According to r2SCAN, intermetallic Sc14ZrTi (No. 38) has a magnetic moment at the Zr site of 0.04 Bohr magnetons and a magnetic moment at the Ti site of -0.84 Bohr magnetons. At the r2SCAN level, the barium iridium palladium antimonide Ba2Ir3PdSb4 (No. 115) shows a Fermi-level DOS including spin-orbit effects of 0.56 per eV per atom. At the r2SCAN shifted to the HSE06 gap level, TlPuO5C (No. 194) shows a direct absorption onset at α = 1 μm⁻¹ of 5.49 eV, a computed blueshift of the absorption onset from the bandgap of 1.01 eV, a direct absorption onset at α = 10 μm⁻¹ of 6.54 eV, a direct-transition absorption coefficient α(589 nm) of 0.00 per μm and an ideal PCE at 0.5 μm absorber thickness (direct transitions only) of 0.0 %. According to r2SCAN, Ga2Cu2PtPdTi2 (No. 115) has a N(E_F) of 0.40 per eV per atom. At the r2SCAN+rVV10 level, the silver copper scandium selenide AgCuScSe3 (No. 63) shows an average Bader charge of Ag of 0.47 e, an average Bader charge of Cu of 0.33 e, an average Bader charge of Sc of 1.74 e and an average Bader charge of Se of -0.85 e. According to r2SCAN, intermetallic Mg5MnAu6 (No. 71) has an electron occupation of the 3d subshell per manganese atom of 5.5, a Mn 3d-band center vs. E_F (occupied states) of -3.60 eV, an electron occupation of the 5d subshell per gold atom of 9.8 and an Au 5d-band center vs. E_F (occupied states) of -5.09 eV. According to r2SCAN, Sr2K3SbO6 (No. 12) has a cell volume per atom of 17 Å³ per atom. According to r2SCAN, CsSbF6 (No. 148) has a B/G ratio of 2.13, a longitudinal speed of sound of 2.37 km s⁻¹, a transverse wave speed c_T of 1.27 km s⁻¹, a mean acoustic wave velocity of 1.42 km s⁻¹, a Debye temp. of 161 K and a minimum lattice thermal conductivity of 0.40 W m⁻¹ K⁻¹. According to HSE06, Na4MgS6C6N6 (No. 163) has a computed E_g (direct) of 5.46 eV and a computed band gap including spin-orbit coupling of 5.40 eV. At the r2SCAN level, CaAu3In3 (Pmmn) shows a mean Bader atomic volume of calcium of 15.5 Å^3, a mean Bader atomic volume of gold of 27.1 Å^3 and a mean Bader atomic volume of indium of 21.1 Å^3. At the r2SCAN level, intermetallic Y2Zr3Zn2 (No. 160) shows an average Bader charge of Y of 1.41 e, an average Bader charge of Zr of -0.02 e and an average Bader charge of Zn of -1.38 e. At the r2SCAN level, orthorhombic OsB2 (No. 59) shows a V_zz(B) of -0.64 ×10²¹ V/m², a η_Q(B) of 0.81, a size of the B NMR quadrupolar coupling C_Q of 0.624 MHz and a highest B NQR frequency of 0.344 MHz. At the HSE06 level, CuSbF7 (No. 74) shows a computed bandgap of 4.9 eV. At the r2SCAN level, the rubidium lithium cadmium hydride Rb3LiCd2H8 (No. 164) shows a m_e* (DOS) of 0.87 mₑ, an effective conduction band density of states (300 K) of 2e+19 cm⁻³, a CB1–CB2 separation of 0.90 eV, an effective mass of a hole (m*_h) of 1.7 mₑ, a m_dh* of 4.8 mₑ and a N_v at room temperature of 2.6e+20 cm⁻³. According to r2SCAN, the 197Au Mössbauer spectrum of YCuAuIn (F-43m) has an Au Mössbauer ΔE_Q of 0.00 mm/s. At the r2SCAN level, K3AgO2 (Ibam) shows a cell volume per atom of 20 Å³ per atom. Measurements on K3AgO2 (P212121) find a volume of 21.24 Å³/atom (diffraction).